Relaxed structures from a DFT study of interstitial Co in SnO (P4/nmm)

They can include metastable forms and reference structures, such as a clean host or a free molecule. Learned potentials proposed many of the starting structures, and made any amorphous part.

A periodic cell (CoO24Sn24, charge +1, atomic moments summing to 2 μB), relaxed in r2SCAN+rVV10:
49
Lattice="7.5891 -3.7946 4.7668 3.7946 7.5891 -4.7668 -3.7946 7.5891 4.7668" pbc="T T T"
Sn 2.829 2.818 -1.162
Sn 6.624 6.447 -1.063
Sn 2.882 6.589 -1.145
Sn 2.871 10.459 -1.148
O 4.798 2.791 -0.068
O 0.859 2.861 -0.063
O 2.795 0.97 0.016
O 2.85 4.667 0.019
O 6.67 4.655 0.033
O 0.982 6.607 -0.025
O 2.92 8.513 -0.041
O 1.003 10.417 0.008
O 0.872 14.262 -0.034
O 4.776 6.539 0.063
O 8.481 6.615 0.054
Sn 0.768 0.973 1.043
Sn 4.892 0.953 1.061
Sn 0.918 4.73 1.134
Sn 1.014 8.516 1.142
Sn 4.767 8.532 1.132
Sn 0.948 12.347 1.129
Sn 4.715 4.649 1.183
Sn 8.558 4.695 1.189
Co 2.823 0.962 2.42
Sn 6.55 -0.893 3.581
Sn 6.623 2.86 3.634
Sn 2.893 6.637 3.575
Sn 6.685 6.593 3.606
Sn -0.979 6.69 3.602
Sn 2.907 10.402 3.57
Sn 6.614 10.395 3.551
Sn 2.817 3.057 3.717
O 6.578 -2.825 4.695
O 2.812 0.975 4.711
O 4.79 6.617 4.746
O 0.963 6.703 4.702
O 2.915 8.514 4.748
O 6.678 8.499 4.716
O 6.566 0.98 4.775
O 0.937 2.937 4.831
O 4.7 2.931 4.798
O 6.688 4.722 4.812
O -0.971 4.819 4.75
O 2.825 4.828 4.834
O 4.786 10.396 4.771
Sn 4.682 0.974 5.911
Sn 0.891 4.838 5.946
Sn 4.827 8.51 5.911
Sn 4.796 4.789 5.973

A periodic cell (CoO24Sn24, atomic moments summing to 1 μB), relaxed in r2SCAN+rVV10 with forces of up to 0.32 eV/Å left:
49
Lattice="7.5891 -3.7946 4.7668 3.7946 7.5891 -4.7668 -3.7946 7.5891 4.7668" pbc="T T T"
Sn 2.855 2.928 -1.364
Sn 2.88 6.665 -1.118
Sn 2.899 10.401 -1.115
Sn 6.613 6.729 -0.832
O 0.943 2.861 -0.216
O 4.757 2.896 -0.173
O 2.852 4.73 -0.052
O 8.507 2.876 -0.008
O 0.944 6.629 -0.008
O 2.834 8.532 0.045
O 0.953 10.451 -0.003
O 6.639 4.789 0.052
O 4.692 6.64 0.183
O 8.57 6.635 0.154
O 4.715 10.421 0.188
O 6.635 8.515 0.564
Sn 0.987 0.956 0.827
Sn 4.744 0.961 0.841
Sn 0.981 4.681 1.098
Sn 0.942 8.536 1.148
Sn 0.975 12.397 1.093
Sn 4.689 4.661 1.173
Sn 8.57 4.716 1.209
Sn 4.637 8.53 1.378
Co 2.857 0.939 2.347
Sn -0.909 6.571 3.416
Sn 2.888 6.564 3.541
Sn 2.872 10.524 3.537
Sn 6.542 -0.9 3.572
Sn 6.645 6.634 3.635
Sn 6.588 10.413 3.557
Sn 6.599 2.821 3.658
Sn 2.842 2.734 3.942
O -0.912 8.547 4.298
O -2.835 6.623 4.559
O 0.985 6.602 4.612
O 2.834 8.556 4.641
O 6.641 -2.862 4.723
O -0.924 4.754 4.714
O 6.64 0.925 4.783
O 2.866 4.692 4.795
O 6.629 4.751 4.786
O 4.719 6.641 4.774
O 6.611 8.562 4.756
O 4.78 2.815 4.95
Sn 0.904 4.822 5.934
Sn 4.703 8.555 5.887
Sn 4.757 4.769 5.966
Sn 4.849 0.917 6.126

A periodic cell (CoO50Sn50, charge +1, atomic moments summing to 2 μB), relaxed in r2SCAN+rVV10 with forces of up to 0.10 eV/Å left:
101
Lattice="0 -11.3837 4.7668 -7.5891 3.7946 9.5336 -11.3837 3.7946 -4.7668" pbc="T T T"
Sn -12.353 -0.987 -1.157
Sn -8.55 -0.995 -1.166
Sn -12.324 2.821 -1.16
Sn -8.577 2.754 -1.203
O -10.433 -4.759 -0.003
O -12.353 -2.869 0.012
O -8.537 -2.869 0.007
O -4.734 -2.872 0.009
O -10.453 -0.986 -0.016
O -6.635 -0.983 -0.026
O -2.816 -0.99 0.003
O -12.357 0.909 -0.008
O -8.551 0.892 -0.006
O -4.719 0.895 0.003
O -14.217 2.845 -0.016
O -10.438 2.795 -0.011
Sn -14.249 0.93 1.129
Sn -10.449 0.903 1.141
Sn -6.637 0.87 1.135
Sn -2.824 0.914 1.15
Sn -14.204 4.728 1.144
Sn -10.429 -6.665 1.151
Sn -6.656 -6.672 1.16
Sn -10.439 -2.87 1.151
Sn -6.638 -2.868 1.155
Sn -2.834 -2.874 1.157
Sn -4.694 -8.626 3.569
Sn -0.939 -8.563 3.613
Sn -12.286 -4.765 3.618
Sn -8.492 -4.772 3.605
Sn -4.767 -4.77 3.61
Sn -12.281 -0.971 3.623
Sn -8.55 -0.914 3.566
Sn -4.693 -0.909 3.563
Sn -16.119 2.783 3.625
Sn -12.327 2.822 3.613
Sn -8.538 2.865 3.62
O -6.636 -8.64 4.705
O -8.505 -6.734 4.704
O -4.76 -6.733 4.711
O -8.492 -2.813 4.706
O -4.76 -2.807 4.707
O -6.626 -0.9 4.721
O -0.931 -10.462 4.762
O -2.835 -8.579 4.76
O -12.293 -6.656 4.768
O -14.189 -4.764 4.765
O -10.359 -4.77 4.761
O -6.629 -4.776 4.777
O -2.896 -4.773 4.763
O -12.272 -2.879 4.783
O -14.149 -0.982 4.828
O -10.407 -0.955 4.762
O -16.061 0.892 4.823
O -12.307 0.934 4.773
O -8.522 0.968 4.75
O -4.73 0.968 4.757
O -14.222 2.815 4.769
O -10.433 2.829 4.769
O -6.628 2.882 4.758
O -16.142 4.685 4.754
O -12.343 4.707 4.781
O -18.018 6.6 4.786
Sn -6.635 -6.851 5.809
Sn -6.626 -2.69 5.818
Sn -10.395 -6.68 5.894
Sn -2.869 -6.678 5.907
Sn -10.373 -2.869 5.905
Sn -10.411 0.938 5.924
Sn -6.626 0.994 5.907
Sn -18.025 4.685 5.918
Sn -14.245 4.704 5.924
Sn -14.154 -2.916 5.967
Sn -14.17 0.963 5.97
Co -6.63 -4.772 7.147
Sn -4.709 -8.521 8.39
Sn -16.141 -4.781 8.386
Sn -12.371 -4.781 8.394
Sn -16.118 -0.97 8.388
Sn -12.336 -0.976 8.391
Sn -8.54 -1.011 8.397
Sn -12.31 2.803 8.38
Sn -8.519 2.811 8.387
Sn -8.705 -4.766 8.485
Sn -4.554 -4.772 8.491
O -14.247 -4.786 9.536
O -6.622 -4.77 9.525
O -16.127 -2.871 9.528
O -12.355 -2.875 9.54
O -10.439 -0.981 9.546
O -6.634 -1.04 9.537
O -8.521 0.889 9.523
O -8.581 -6.635 9.586
O -4.669 -6.645 9.594
O -10.491 -4.773 9.587
O -8.588 -2.903 9.596
O -14.228 -0.969 9.554
Sn -10.473 -6.71 10.735
Sn -6.628 -6.632 10.691
Sn -6.632 -2.906 10.7
Sn -10.485 -2.838 10.735

A periodic cell (CoO24Sn24, charge +2, net moment 1 μB), relaxed in HSE06:
49
Lattice="7.5891 -3.7946 4.7668 3.7946 7.5891 -4.7668 -3.7946 7.5891 4.7668" pbc="T T T"
Sn 2.85 2.781 -1.152
Sn 2.837 6.631 -1.105
Sn 2.816 10.457 -1.082
Sn 6.579 6.816 -0.917
O 0.867 2.778 -0.098
O 4.873 2.806 -0.062
O 10.259 4.801 -0.065
O 6.626 4.867 -0.063
O 8.469 2.877 0.037
O 2.875 4.637 -0.017
O 0.977 6.573 0.029
O 2.794 8.544 -0.01
O 4.674 6.66 0.109
O 0.93 10.47 0.054
O 4.652 10.455 0.119
O 6.577 8.574 0.444
Sn 5.061 0.921 0.978
Sn 0.596 0.97 1.037
Sn 0.976 4.678 1.131
Sn 4.738 4.684 1.132
Sn 0.905 12.388 1.137
Sn 8.432 4.771 1.161
Sn 0.952 8.516 1.158
Sn 4.586 8.545 1.305
Co 2.833 1.017 2.026
Sn 2.914 6.506 3.548
Sn 2.895 10.509 3.538
Sn 6.526 -0.859 3.601
Sn 6.651 6.597 3.647
Sn -0.97 6.679 3.641
Sn 6.528 10.409 3.582
Sn 6.646 2.803 3.669
Sn 2.798 2.726 3.892
O 2.967 8.486 4.607
O 1.05 6.636 4.697
O -2.98 6.733 4.711
O 6.595 8.546 4.735
O 6.668 0.932 4.812
O 4.759 2.79 4.842
O 2.852 4.628 4.776
O 6.677 4.686 4.783
O -0.981 4.842 4.794
O 4.751 6.548 4.772
O -0.867 8.521 4.784
O 4.693 -0.831 4.853
Sn 4.771 4.715 5.932
Sn 0.923 4.807 5.928
Sn 4.764 8.509 5.875
Sn 4.815 0.971 6.072

A periodic cell (CoO24Sn24, net moment 1 μB), relaxed in HSE06 with forces of up to 0.13 eV/Å left:
49
Lattice="7.5891 -3.7946 4.7668 3.7946 7.5891 -4.7668 -3.7946 7.5891 4.7668" pbc="T T T"
Sn 2.84 2.79 -1.163
Sn 2.828 6.621 -1.102
Sn 2.83 10.451 -1.095
Sn 6.591 6.844 -0.94
O 0.875 2.797 -0.106
O 4.863 2.855 -0.105
O 10.292 4.771 -0.065
O 6.648 4.87 -0.062
O 8.466 2.877 0.032
O 2.856 4.651 0.003
O 2.781 8.537 -0.023
O 0.932 10.473 0.049
O 0.976 6.597 0.059
O 4.668 6.655 0.1
O 4.657 10.43 0.117
O 6.584 8.564 0.55
Sn 4.983 0.947 0.987
Sn 0.685 0.958 1.038
Sn 0.968 4.661 1.147
Sn 4.742 4.684 1.13
Sn 8.457 4.784 1.148
Sn 0.922 12.411 1.131
Sn 0.959 8.529 1.171
Sn 4.59 8.536 1.309
Co 2.838 0.972 2.145
Sn 2.896 6.51 3.545
Sn 2.89 10.522 3.529
Sn 6.543 -0.868 3.592
Sn -0.948 6.686 3.617
Sn 6.535 10.413 3.579
Sn 6.647 2.816 3.679
Sn 6.641 6.599 3.665
Sn 2.803 2.671 3.849
O 2.925 8.505 4.59
O 2.854 4.615 4.749
O 1.056 6.618 4.681
O -2.964 6.691 4.666
O -0.88 8.537 4.727
O 6.568 8.538 4.748
O 6.673 0.943 4.795
O 6.666 4.714 4.824
O -0.973 4.831 4.785
O 4.728 6.558 4.78
O 4.723 -0.844 4.864
O 4.769 2.792 4.85
Sn 4.731 4.705 5.936
Sn 0.93 4.802 5.915
Sn 4.718 8.521 5.87
Sn 4.818 0.966 6.084

A periodic cell (CoO24Sn24, charge +3), relaxed in HSE06:
49
Lattice="7.5891 -3.7946 4.7668 3.7946 7.5891 -4.7668 -3.7946 7.5891 4.7668" pbc="T T T"
Sn 6.604 6.391 -1.184
Sn 2.863 6.579 -1.148
Sn 2.829 10.472 -1.135
Sn 2.835 2.76 -1.01
O 6.653 4.634 -0.064
O 4.815 2.727 0.028
O 0.842 2.84 0.025
O 2.88 4.656 0.021
O 10.349 4.803 -0.017
O 4.814 6.529 -0.024
O 0.97 6.572 -0.047
O 8.399 6.619 -0.045
O 2.932 8.51 -0.047
O 0.994 10.416 0.038
O 0.854 14.322 0.077
O 2.796 0.986 0.388
Sn 4.814 8.536 0.992
Sn 0.676 0.99 1.148
Sn 4.755 4.675 1.137
Sn 8.494 4.702 1.142
Sn 0.913 4.752 1.135
Sn 1.006 8.5 1.141
Sn 0.945 12.333 1.138
Sn 4.985 0.95 1.18
Co 2.822 0.973 2.383
Sn 6.565 -0.905 3.625
Sn 6.627 2.846 3.629
Sn 2.81 3.117 3.614
Sn 6.701 6.591 3.604
Sn 2.909 6.688 3.61
Sn 2.912 10.332 3.6
Sn 6.635 10.412 3.591
Sn -0.985 6.759 3.764
O 2.785 0.987 4.356
O 4.644 2.929 4.704
O 0.964 2.971 4.731
O 4.825 6.622 4.748
O 6.728 8.511 4.71
O 6.555 0.971 4.797
O 6.689 4.68 4.779
O -0.978 4.832 4.768
O 2.828 4.842 4.762
O 0.966 6.756 4.795
O 2.95 8.499 4.84
O 4.793 10.38 4.778
Sn 4.603 0.969 5.775
Sn 0.925 4.815 5.903
Sn 4.799 4.772 5.916
Sn 4.893 8.499 5.926

A periodic cell (CoO24Sn24, charge +3, net moment 2 μB), relaxed in HSE06 with forces of up to 0.13 eV/Å left:
49
Lattice="7.5891 -3.7946 4.7668 3.7946 7.5891 -4.7668 -3.7946 7.5891 4.7668" pbc="T T T"
Sn 2.821 2.771 -1.054
Sn 6.601 6.368 -1.103
Sn 2.872 6.567 -1.141
Sn 2.853 10.472 -1.137
O 2.948 8.503 -0.059
O 4.818 2.737 -0.023
O 0.817 2.859 -0.011
O 2.87 4.635 0.028
O 6.671 4.609 -0.016
O 4.795 6.507 0.021
O 0.988 6.579 -0.035
O 8.414 6.623 0.006
O 1.013 10.404 0.026
O 0.831 14.303 0.026
O 2.771 0.992 0.282
Sn 4.794 8.534 1.041
Sn 0.639 0.979 1.076
Sn 5.01 0.959 1.112
Sn 0.912 4.742 1.135
Sn 1.035 8.502 1.13
Sn 0.944 12.332 1.119
Sn 4.732 4.646 1.157
Sn 8.52 4.686 1.152
Co 2.814 0.974 2.39
Sn 6.544 -0.879 3.606
Sn 6.634 2.856 3.649
Sn 6.71 6.573 3.609
Sn 2.91 6.667 3.598
Sn 2.922 10.348 3.579
Sn 6.622 10.394 3.554
Sn 2.813 3.146 3.696
Sn -0.991 6.748 3.711
O 2.777 1.001 4.481
O 6.525 -2.79 4.681
O 4.828 6.608 4.739
O 6.719 8.49 4.684
O 6.55 0.99 4.797
O 0.943 2.982 4.785
O 4.664 2.954 4.753
O 6.71 4.688 4.808
O -0.983 4.851 4.759
O 2.821 4.873 4.82
O 0.962 6.757 4.755
O 2.977 8.495 4.786
O 4.803 10.371 4.766
Sn 4.628 0.98 5.831
Sn 0.896 4.842 5.926
Sn 4.815 4.79 5.947
Sn 4.901 8.495 5.902

A periodic cell (CoO24Sn24, charge -1), relaxed in HSE06:
49
Lattice="7.5891 -3.7946 4.7668 3.7946 7.5891 -4.7668 -3.7946 7.5891 4.7668" pbc="T T T"
Sn 2.853 2.973 -1.411
Sn 2.894 6.684 -1.105
Sn 2.928 10.379 -1.102
Sn 6.608 6.788 -0.824
O 0.974 2.878 -0.242
O 4.734 2.933 -0.21
O 2.855 4.758 -0.062
O 8.495 2.894 -0.008
O 6.633 4.816 0.038
O 0.934 6.633 -0.013
O 0.945 10.45 -0.011
O 2.82 8.529 0.059
O 4.678 6.65 0.213
O 8.59 6.615 0.19
O 4.711 10.401 0.217
O 6.635 8.502 0.683
Sn 1.15 0.955 0.816
Sn 4.609 0.976 0.82
Sn 1.001 4.666 1.077
Sn 0.928 8.534 1.128
Sn 0.996 12.413 1.064
Sn 4.686 4.665 1.153
Sn 8.572 4.718 1.208
Sn 4.627 8.528 1.402
Co 2.879 0.923 2.375
Sn -0.885 6.539 3.377
Sn 6.549 -0.923 3.611
Sn 2.864 6.578 3.559
Sn 6.61 10.45 3.594
Sn 2.849 10.535 3.559
Sn 6.573 2.799 3.684
Sn 6.633 6.645 3.664
Sn 2.843 2.644 3.948
O -0.902 8.558 4.081
O -2.795 6.603 4.522
O 0.974 6.583 4.586
O -0.906 4.724 4.701
O 2.768 8.575 4.684
O 6.709 -2.876 4.801
O 6.652 0.905 4.793
O 2.869 4.658 4.753
O 6.604 4.76 4.792
O 4.691 6.661 4.782
O 6.602 8.585 4.76
O 4.789 2.796 4.993
Sn 0.909 4.819 5.912
Sn 4.719 4.76 5.948
Sn 4.664 8.575 5.871
Sn 4.865 0.891 6.143

A periodic cell (CoO24Sn24, charge +1), relaxed in HSE06 with forces of up to 0.16 eV/Å left:
49
Lattice="7.5891 -3.7946 4.7668 3.7946 7.5891 -4.7668 -3.7946 7.5891 4.7668" pbc="T T T"
Sn 2.857 2.799 -1.154
Sn 2.838 6.648 -1.102
Sn 2.818 10.439 -1.082
Sn 6.581 6.85 -0.944
O 0.891 2.789 -0.096
O 4.856 2.823 -0.066
O 6.622 4.873 -0.089
O 8.472 2.884 0.037
O 2.877 4.675 -0.023
O 10.312 4.788 -0.001
O 0.968 6.593 0.019
O 2.782 8.54 0.01
O 0.917 10.463 0.049
O 4.679 6.674 0.102
O 8.494 6.738 0.079
O 4.671 10.422 0.098
O 6.587 8.565 0.498
Sn 4.978 0.934 0.985
Sn 0.705 0.967 1.025
Sn 0.978 4.687 1.125
Sn 4.744 4.7 1.126
Sn 0.913 12.387 1.134
Sn 8.428 4.782 1.163
Sn 0.933 8.52 1.16
Sn 4.599 8.543 1.315
Co 2.847 0.972 2.049
Sn 2.889 10.51 3.549
Sn 6.545 -0.87 3.613
Sn 2.902 6.527 3.556
Sn 6.639 6.606 3.649
Sn -0.965 6.67 3.64
Sn 6.538 10.415 3.594
Sn 6.639 2.802 3.663
Sn 2.81 2.666 3.843
O 2.859 4.615 4.72
O 1.043 6.634 4.697
O -2.962 6.712 4.705
O 2.919 8.507 4.668
O 6.589 8.551 4.746
O 6.668 0.933 4.807
O 4.759 2.776 4.836
O 6.649 4.693 4.781
O -0.979 4.809 4.785
O 4.74 6.577 4.78
O -0.893 8.533 4.766
Sn 4.738 4.708 5.917
Sn 0.94 4.781 5.901
Sn 4.749 8.522 5.894
Sn 4.811 0.961 6.084

A periodic cell (CoO24Sn24, charge +1, net moment 2 μB), relaxed in HSE06:
49
Lattice="7.5891 -3.7946 4.7668 3.7946 7.5891 -4.7668 -3.7946 7.5891 4.7668" pbc="T T T"
Sn 2.844 2.784 -1.164
Sn 2.825 6.623 -1.102
Sn 2.824 10.453 -1.091
Sn 6.586 6.822 -0.909
O 0.872 2.783 -0.102
O 4.875 2.827 -0.091
O 10.253 4.782 -0.095
O 6.636 4.868 -0.069
O 8.467 2.876 0.032
O 2.865 4.637 -0.011
O 2.793 8.539 -0.016
O 0.987 6.581 0.066
O 4.672 6.65 0.102
O 4.654 10.446 0.132
O 0.939 10.475 0.055
O 6.572 8.564 0.479
Sn 5.056 0.931 0.972
Sn 0.602 0.953 1.018
Sn 0.975 4.663 1.143
Sn 4.738 4.679 1.121
Sn 0.913 12.4 1.121
Sn 8.446 4.773 1.151
Sn 0.966 8.525 1.174
Sn 4.578 8.533 1.313
Co 2.831 1.025 2.061
Sn 2.911 6.508 3.54
Sn 2.896 10.514 3.52
Sn 6.54 -0.854 3.588
Sn -0.954 6.687 3.617
Sn 6.524 10.402 3.567
Sn 6.656 2.814 3.693
Sn 6.649 6.591 3.665
Sn 2.8 2.718 3.915
O 2.965 8.495 4.579
O 1.062 6.63 4.686
O -2.978 6.707 4.673
O 6.58 8.539 4.741
O 6.67 0.939 4.823
O 2.843 4.63 4.771
O 6.674 4.704 4.828
O -0.977 4.845 4.781
O 4.742 6.549 4.779
O -0.886 8.528 4.764
O 4.706 -0.836 4.857
O 4.761 2.793 4.863
Sn 4.751 4.718 5.95
Sn 0.915 4.812 5.923
Sn 4.745 8.515 5.872
Sn 4.818 0.962 6.09

A periodic cell (CoO24Sn24, charge +2, net moment 1 μB), relaxed in DD-RSH-CAM with forces of up to 0.16 eV/Å left:
49
Lattice="7.5891 -3.7946 4.7668 3.7946 7.5891 -4.7668 -3.7946 7.5891 4.7668" pbc="T T T"
Sn 2.818 2.787 -1.122
Sn 2.857 6.592 -1.091
Sn 2.838 10.47 -1.086
Sn 6.593 6.54 -0.944
O 0.832 2.812 -0.078
O 4.837 2.802 -0.061
O 10.288 4.775 -0.065
O 0.823 14.305 -0.051
O 2.88 0.958 0.028
O 8.527 2.814 0.039
O 2.84 4.619 0.026
O 6.67 4.716 0.029
O 0.983 6.59 0.011
O 2.876 8.528 -0.028
O 0.975 10.445 0.041
O 4.717 6.555 0.101
O 8.46 6.681 0.093
O 6.567 8.591 0.114
O 4.675 10.539 0.096
Sn 4.944 0.942 0.982
Sn 0.659 0.973 1.002
Sn 0.921 4.705 1.115
Sn 0.993 8.514 1.133
Sn 0.92 12.369 1.118
Sn 4.702 4.638 1.156
Sn 8.507 4.711 1.176
Sn 4.696 8.54 1.177
Co 2.798 0.971 2.301
Sn 6.506 -0.877 3.622
Sn 2.901 6.578 3.608
Sn -0.982 6.7 3.646
Sn 2.905 10.44 3.595
Sn 6.561 10.389 3.591
Sn 6.626 2.844 3.677
Sn 6.676 6.6 3.653
Sn 2.796 2.977 3.836
O 0.986 6.664 4.7
O 2.933 8.486 4.684
O 6.639 8.518 4.733
O 6.589 0.969 4.787
O 4.717 2.895 4.821
O 6.703 4.711 4.803
O -1.002 4.863 4.785
O 4.787 6.585 4.763
O 2.842 4.775 4.858
Sn 4.71 0.984 5.946
Sn 0.881 4.844 5.931
Sn 4.8 4.768 5.939
Sn 4.792 8.501 5.886

A periodic cell (CoO24Sn24, charge +2, net moment 3 μB), relaxed in DD-RSH-CAM with forces of up to 0.18 eV/Å left:
49
Lattice="7.5891 -3.7946 4.7668 3.7946 7.5891 -4.7668 -3.7946 7.5891 4.7668" pbc="T T T"
Sn 2.808 2.782 -1.13
Sn 2.847 6.591 -1.091
Sn 2.83 10.449 -1.077
Sn 6.567 6.69 -0.849
O 0.803 2.834 -0.089
O 4.899 2.769 -0.114
O 10.238 4.813 -0.142
O 0.773 14.309 -0.061
O 8.537 2.841 0.035
O 2.864 4.585 0.017
O 6.669 4.786 -0.024
O 1.006 6.568 0.029
O 2.86 8.507 -0.034
O 2.764 0.983 0.122
O 4.704 6.561 0.133
O 8.46 6.744 0.104
O 0.981 10.435 0.051
O 4.646 10.503 0.151
O 6.535 8.579 0.333
Sn 5.16 0.944 0.94
Sn 0.555 0.982 0.987
Sn 4.721 4.623 1.134
Sn 0.939 4.69 1.127
Sn 8.486 4.736 1.147
Sn 0.912 12.374 1.096
Sn 0.998 8.504 1.154
Sn 4.599 8.527 1.275
Co 2.888 1.005 2.09
Sn 2.931 6.516 3.547
Sn 2.943 10.498 3.533
Sn 6.505 -0.826 3.61
Sn 6.542 10.392 3.561
Sn 6.642 2.828 3.704
Sn 6.677 6.555 3.658
Sn -0.998 6.725 3.652
Sn 2.748 2.847 3.949
O 3.04 8.479 4.598
O 1.033 6.721 4.668
O 6.633 8.491 4.702
O 6.609 0.988 4.836
O 4.696 2.856 4.834
O 2.788 4.716 4.806
O 6.699 4.679 4.842
O -0.999 4.893 4.764
O 4.785 6.53 4.751
Sn 4.777 4.741 5.947
Sn 0.878 4.868 5.91
Sn 4.83 8.493 5.854
Sn 4.757 0.989 6.034

A periodic cell (CoO24Sn24, net moment 1 μB), relaxed in DD-RSH-CAM with forces of up to 0.10 eV/Å left:
49
Lattice="7.5891 -3.7946 4.7668 3.7946 7.5891 -4.7668 -3.7946 7.5891 4.7668" pbc="T T T"
Sn 2.812 2.783 -1.13
Sn 2.84 6.593 -1.091
Sn 2.835 10.466 -1.095
Sn 6.588 6.586 -0.954
O 0.841 2.798 -0.076
O 4.859 2.818 -0.071
O 10.275 4.769 -0.101
O 0.814 14.296 -0.074
O 8.52 2.83 0.027
O 2.839 4.622 0.034
O 6.669 4.751 0.021
O 0.992 6.595 0.04
O 2.854 8.531 -0.031
O 0.968 10.458 0.03
O 4.707 6.568 0.098
O 8.481 6.695 0.083
O 4.678 10.517 0.107
O 6.568 8.576 0.174
Sn 4.992 0.942 0.992
Sn 0.61 0.959 1.026
Sn 0.931 4.69 1.143
Sn 0.918 12.386 1.114
Sn 4.703 4.642 1.167
Sn 8.502 4.721 1.17
Sn 0.99 8.525 1.152
Sn 4.671 8.544 1.208
Co 2.806 0.981 2.224
Sn 6.523 -0.859 3.6
Sn 2.901 6.551 3.594
Sn 6.659 6.592 3.649
Sn -0.976 6.706 3.635
Sn 6.543 10.384 3.564
Sn 2.9 10.463 3.572
Sn 6.634 2.834 3.687
Sn 2.793 2.942 3.841
O 1.026 6.656 4.704
O 2.947 8.494 4.65
O 6.616 8.517 4.731
O 6.619 0.965 4.803
O 4.732 2.871 4.833
O 6.697 4.718 4.816
O -0.994 4.86 4.78
O 4.777 6.574 4.772
O -0.908 8.542 4.771
O 2.847 4.741 4.866
Sn 4.784 8.512 5.887
Sn 4.724 0.973 5.982
Sn 0.875 4.845 5.951
Sn 4.788 4.762 5.965

A periodic cell (CoO24Sn24, charge +3), relaxed in DD-RSH-CAM:
49
Lattice="7.5891 -3.7946 4.7668 3.7946 7.5891 -4.7668 -3.7946 7.5891 4.7668" pbc="T T T"
Sn 6.605 6.376 -1.15
Sn 2.862 6.569 -1.124
Sn 2.836 10.481 -1.115
Sn 2.83 2.756 -0.993
O 2.938 8.51 -0.054
O 4.815 2.728 0.02
O 0.83 2.839 0.018
O 2.875 4.645 0.031
O 6.656 4.628 -0.036
O 10.341 4.798 -0.039
O 4.813 6.518 -0.013
O 0.967 6.573 -0.041
O 8.401 6.614 -0.035
O 0.994 10.418 0.032
O 0.846 14.318 0.063
O 2.794 0.983 0.372
Sn 4.817 8.537 0.977
Sn 5.006 0.95 1.148
Sn 0.66 0.985 1.118
Sn 0.901 4.746 1.116
Sn 4.747 4.666 1.132
Sn 8.508 4.698 1.13
Sn 1.015 8.506 1.121
Sn 0.938 12.334 1.12
Co 2.823 0.975 2.385
Sn 6.556 -0.906 3.632
Sn 6.629 2.855 3.646
Sn 2.81 3.132 3.645
Sn 6.7 6.591 3.622
Sn 2.912 6.674 3.62
Sn 2.912 10.349 3.607
Sn 6.63 10.404 3.596
Sn -0.985 6.756 3.78
O 2.791 0.991 4.375
O 4.649 2.941 4.712
O 0.967 2.98 4.743
O 6.72 8.509 4.707
O 6.55 0.974 4.778
O 6.694 4.685 4.785
O -0.978 4.84 4.784
O 2.834 4.849 4.784
O 4.826 6.619 4.75
O 0.97 6.754 4.791
O 2.957 8.501 4.801
O 4.793 10.382 4.77
Sn 4.608 0.974 5.76
Sn 0.925 4.822 5.901
Sn 4.808 4.776 5.907
Sn 4.884 8.503 5.899

A periodic cell (CoO24Sn24, charge +3, net moment 2 μB), relaxed in DD-RSH-CAM with forces of up to 0.14 eV/Å left:
49
Lattice="7.5891 -3.7946 4.7668 3.7946 7.5891 -4.7668 -3.7946 7.5891 4.7668" pbc="T T T"
Sn 6.607 6.344 -1.057
Sn 2.87 6.558 -1.12
Sn 2.86 10.476 -1.121
Sn 2.817 2.769 -1.042
O 2.956 8.5 -0.065
O 4.825 2.739 -0.039
O 0.799 2.859 -0.022
O 2.862 4.622 0.035
O 6.682 4.595 0.002
O 4.792 6.492 0.029
O 0.993 6.583 -0.027
O 8.421 6.617 0.02
O 1.021 10.405 0.019
O 0.818 14.298 0.002
O 2.763 0.992 0.277
Sn 0.607 0.975 1.025
Sn 4.793 8.532 1.026
Sn 5.034 0.96 1.071
Sn 4.723 4.635 1.149
Sn 0.902 4.738 1.117
Sn 8.531 4.675 1.141
Sn 1.047 8.507 1.111
Sn 0.942 12.334 1.094
Co 2.802 0.983 2.388
Sn 6.534 -0.873 3.61
Sn 6.712 6.569 3.627
Sn 2.918 6.658 3.611
Sn 2.93 10.354 3.584
Sn 6.614 10.38 3.551
Sn 6.637 2.867 3.673
Sn -0.989 6.751 3.719
Sn 2.816 3.171 3.752
O 2.776 1.005 4.495
O 6.506 -2.798 4.652
O 4.83 6.607 4.739
O 0.969 6.757 4.747
O 6.714 8.483 4.679
O 6.54 0.996 4.789
O 0.94 2.992 4.8
O 4.673 2.97 4.773
O 6.718 4.697 4.821
O -0.984 4.864 4.76
O 2.821 4.891 4.846
O 2.988 8.494 4.766
O 4.807 10.365 4.761
Sn 4.631 0.981 5.822
Sn 4.828 4.801 5.949
Sn 0.887 4.853 5.922
Sn 4.904 8.495 5.88

A periodic cell (CoO24Sn24, charge -1), relaxed in DD-RSH-CAM with forces of up to 0.12 eV/Å left:
49
Lattice="7.5891 -3.7946 4.7668 3.7946 7.5891 -4.7668 -3.7946 7.5891 4.7668" pbc="T T T"
Sn 2.816 2.758 -1.095
Sn 6.603 6.541 -1.064
Sn 2.875 6.57 -1.125
Sn 2.859 10.465 -1.124
O 0.804 2.847 -0.065
O 2.915 8.508 -0.079
O 4.883 2.775 -0.038
O 2.861 4.601 0.049
O 6.725 4.716 -0.005
O 4.752 6.531 0.046
O 1.023 6.591 -0.011
O 1.022 10.425 0.015
O 0.793 14.278 -0.037
O 2.771 0.974 0.082
O 6.586 8.588 0.062
O 4.691 10.525 0.086
Sn 5.09 0.946 1.117
Sn 0.578 0.972 1.054
Sn 0.915 4.712 1.134
Sn 1.032 8.506 1.129
Sn 0.937 12.362 1.121
Sn 4.729 4.65 1.164
Sn 8.533 4.74 1.151
Sn 4.736 8.551 1.161
Co 2.812 0.988 2.158
Sn 6.572 10.375 3.537
Sn 6.537 -0.847 3.551
Sn 6.647 2.86 3.637
Sn 2.885 6.57 3.592
Sn 6.677 6.567 3.627
Sn 2.92 10.431 3.582
Sn 2.783 3.002 3.736
Sn -0.978 6.743 3.677
O 6.5 -2.799 4.585
O 4.718 2.917 4.748
O 4.807 6.544 4.745
O 1.02 6.715 4.744
O 3.003 8.482 4.706
O 6.662 8.467 4.695
O 4.702 -0.885 4.783
O 6.598 1.014 4.755
O 6.732 4.699 4.818
O -0.978 4.881 4.781
O 4.797 10.393 4.794
O 2.823 4.776 4.868
Sn 4.695 0.999 5.906
Sn 4.848 8.49 5.897
Sn 0.887 4.842 5.976
Sn 4.782 4.75 5.951
